Computed values

1. MgCdPI (space group P3m1): PET-OMAD-S+D3(BJ) (machine-learned potential) isotropic shear modulus μ (Hill approximation) 9.15 GPa, aggregate Young's modulus Y (VRH) 24.99 GPa, elastic constant C11 74.26 GPa, elastic constant C12 40.52 GPa, elastic constant C13 10.33 GPa, elastic constant C33 38.61 GPa
2. ordered Ga0.25Al0.75N (space group P-4m2): GW (G₀W₀@PBE) calculated direct gap Eg,dir 4.718 eV [measured: Ga0.25Al0.75N (alloy, wurtzite, P63mc): band gap = 5.25 eV (film, 300 K, deep-UV photoluminescence)]
3. Bi2WTe6 (bismuth tungsten telluride) (space group R-3), at 1.5 GPa: PBE D_calc 8.059 g/cm³, average nearest-neighbour interatomic distance 2.822 Å, avg. NN distance at the Bi site (10 neighbors) 3.598 Å
4. alpha-germanium telluride: PET-OMat-S (machine-learned potential) lowest Γ-point phonon frequency excluding acoustic modes (imaginary reported as negative) 97.46 1/cm
5. Pb6SSe5 (space group C2/m), at 4 GPa: SevenNet-l3i5 (machine-learned potential) mean atomic volume 27.5 Å³/atom
6. ordered MoS1.5Se0.5, atomically thin sheet, strained +1% along both in-plane axes: HSE06@PBE (remark: doubtful) electron affinity (EA) 3.95 eV
7. intermetallic TiCoNi2Al2 (space group P3m1), (0001) biaxial strain, ε = +1%: WC calculated band gap Eg 0.00 eV
8. WSTe (space group P3m1), constrained to the HfSTe lattice: rVV10 (remark: doubtful) N(E) within ~0.2 eV of EF 0.509 states/eV per atom
9. intermetallic FePtPdNi (space group Pmm2): revPBE magnetic moment per atom 1.15 μB/atom
10. CdZnSe2 (space group R3m): Stillinger-Weber (force field) mean atomic volume 25.1 Å³/atom
11. ordered Ta0.5Nb0.5N (space group P-6m2), P-6m2 configuration, 62% heteroatomic pairs: SevenNet-l3i5 (machine-learned potential) mean atomic volume 11.0 Å³/atom
12. TiSnSe4 (titanium tin selenide), atomically thin sheet, strained +0.8% along both in-plane axes: PBE average nearest-neighbour interatomic distance 2.621 Å, z_max − z_min of the atomic positions 3.129 Å, d_min(Ti–first shell) 2.599 Å, maximum distance from Ti to its first-shell neighbors 2.604 Å
13. hafnium disilicide (space group Fm-3m): MACE-MPA-0 (machine-learned potential) mean atomic volume 20.3 Å³/atom [measured: HfSi2 (Cmcm): volume = 16.23 Å³/atom (diffraction)]
14. lithium iron nitride (space group Ibam): r2SCAN magnetic moment per atom 0.32 μB/atom
15. TiPt3Se8 (space group C2/m), +1.2% biaxial strain in the (100) plane: r²SCAN+D3(BJ) mean atomic volume 21.6 Å³/atom
16. InS (space group P-6m2), on the lattice of InSe: PBE+D3(BJ) calculated direct gap Eg,dir 0.388 eV [measured: unstrained InS (orthorhombic, Pnnm): smallest direct gap = 2.58 eV (single crystal, 10 K, optical absorption)]